Simulation summary

[LDA] Ga₃N₂As [Imm2], +2.25% shear deformation between [100] and [010]: calculated electronic band gap = 0.00 eV
[HSE06@PBE] 3R-MoS₂ [R3m], biaxially strained by -3% in the (0001) plane: calculated electronic band gap = 1.37 eV
[LDA] TaSiGe₂ [P3m1]: calculated electronic band gap = 0.00 eV
[PBE+D3] SnSSe [P21/m], +1.6% biaxial strain in the (100) plane, other dimensions held: calculated electronic band gap = 0.64 eV; vs measured: SnSSe (alloy, P-3m1): band gap = 1.59 eV (nanostructure, diffuse reflectance)